{"compound": "MgNb2O6 (magnesium niobate)", "space_group": "C2/m, #12", "system": "holes", "method": "r²SCAN + SOC", "Seebeck coefficient at 600 K and a carrier concentration of 1e+18 cm⁻³ [uV/K]": 832, "Seebeck coefficient at 600 K and a carrier concentration of 1e+19 cm⁻³ [uV/K]": 634, "Seebeck coefficient at 600 K and a carrier concentration of 1e+20 cm⁻³ [uV/K]": 436, "Seebeck coefficient at 600 K and a carrier concentration of 1e+21 cm⁻³ [uV/K]": 240}
{"compound": "MnGeTeO6", "space_group": "P-31c, #163", "system": "T = 600 K", "method": "r²SCAN+U", "lattice contribution to the thermal conductivity parallel to a [W/mK]": 6.0, "lattice thermal conductivity κ_l in the b direction [W/mK]": 6.0, "c-axis lattice thermal conductivity [W/mK]": 2.8}
{"compound": "rhombohedral yttrium oxyfluoride", "system": "holes", "method": "HSE06 + SOC", "Seebeck coefficient at 900 K and a carrier concentration of 1e+18 cm⁻³ [uV/K]": 819, "Seebeck coefficient at 900 K and a carrier concentration of 1e+19 cm⁻³ [uV/K]": 620, "Seebeck coefficient at 900 K and a carrier concentration of 1e+20 cm⁻³ [uV/K]": 422, "Seebeck coefficient at 900 K and a carrier concentration of 1e+21 cm⁻³ [uV/K]": 225}
{"compound": "Heusler Ru2MnGa", "space_group": "Fm-3m", "method": "r²SCAN", "Ru RMS displacement per axis at 298 K [Å]": 0.058, "Mn RMS displacement per axis at 298 K [Å]": 0.059, "Ga RMS displacement per axis at 298 K [Å]": 0.064}
{"compound": "chalcopyrite ZnGeSb2", "method": "r²SCAN+rVV10", "dω_max/dP [cm-1/GPa]": 4.9, "Grüneisen constant of the highest-frequency vibration": 1.19, "minimum mode Grüneisen parameter for frequencies at or above 50 cm-1": -2.0, "elastic bulk modulus [GPa]": 56}
{"compound": "ScIn3S6", "space_group": "P2_1/m, #11", "system": "T = 300 K", "method": "r²SCAN", "median group speed of heat-carrying modes in the direction of poorest heat conduction [km/s]": 1.6, "median relaxation time τ of the heat carriers in the most thermally resistive direction [ps]": 9.0}
{"compound": "Ca3Ga2Ge3O12 garnet", "method": "r²SCAN", "ion-clamped dielectric constant": 3.50, "ε_0 − ε_∞": 6.49, "real part of the refractive index": 1.87, "Δn": 0.000, "reflectance in the transparent region below the gap": 0.092, "electronic dipole polarizability [Å³ per formula unit]": 24.9, "experimental value": "refractive index 1.814 (powder, at 589 nm, grain immersion)"}
{"compound": "Ba2Cu3VS6", "space_group": "C2/c, #15", "method": "r²SCAN", "Fröhlich coupling constant α for electrons": 3.48, "binding energy of the electron polaron [meV]": 63, "polaronic electron mass [m0]": 6.3, "hole Fröhlich parameter α_h": 2.61, "E_bind of the hole polaron [meV]": 46, "h⁺ polaron eff. mass [m0]": 2.3}
{"compound": "HfTi2Pd4Sb4", "space_group": "I-42m, #121", "method": "r²SCAN", "phonon free energy F_ph(50 K) [meV per atom]": 28, "phonon free energy F_ph(100 K) [meV per atom]": 24, "phonon free energy F_ph(200 K) [meV per atom]": 4, "phonon free energy F_ph(298 K) [meV per atom]": -27, "phonon free energy F_ph(600 K) [meV per atom]": -167, "phonon free energy F_ph(1000 K) [meV per atom]": -411}
{"compound": "LiSrC3O3N3", "space_group": "C2/c, #15", "system": "T = 600 K", "method": "r²SCAN", "phonon frequency below which 50% of the heat is carried for a grain size of 100 nm [1/cm]": 67, "phonon frequency below which 90% of the heat is carried for a grain size of 100 nm [1/cm]": 219}
{"compound": "MnGa2S4 (manganese thiogallate)", "space_group": "P-42m, #111", "system": "T = 600 K", "method": "r²SCAN", "lattice contribution to the thermal conductivity parallel to a [W/mK]": 8.0, "lattice thermal conductivity κ_l in the b direction [W/mK]": 8.0, "c-axis lattice thermal conductivity [W/mK]": 4.2}
{"compound": "In4Sn3O12", "space_group": "P-1, #2", "method": "r²SCAN", "first-neighbor distance r(Sn–O) [Å]": 2.02, "first-neighbor distance r(In–O) [Å]": 2.08}